Formula & Space group & System & Functional & Remark & Volume per atom [Å³/atom] & expt. \\
\hline
Ni$_{2}$LaBaS$_{6}$ & No. 225 & - & PBEsol & - & 18.5 & - \\
NiO & Fm-3m & - & PET-OMat-S (machine-learned potential) & not the ground state & 9.4 & volume = 9.12 Å³/atom (diffraction) \\
alpha-Si3N4 & P31c & -0.8% biaxial strain in the (10-10) plane & MACE-MPA-0 (machine-learned potential) & - & 10.5 & unstrained Si3N4 (P31c): volume = 10.49 Å³/atom (diffraction) \\
MoWGeSi$_{3}$ & No. 6 & -2% biaxial strain parallel to (001) & PET-MAD-S 1.6 (machine-learned potential) & - & 13.3 & - \\
Cu4OS & P-43m & -1% uniaxial strain along [111] & PBE+D3(BJ) & - & 16.1 & - \\
B2NAs & P-6m2 & - & optB88-vdW & - & 13.7 & - \\
In$_{4}$Te$_{2}$SeS & No. 156 & - & PET-MAD-S 1.6+D3(BJ) (machine-learned potential) & - & 31.3 & - \\
Al$_{8}$MnLa$_{2}$ & No. 123 & - & PBE & - & 20.4 & - \\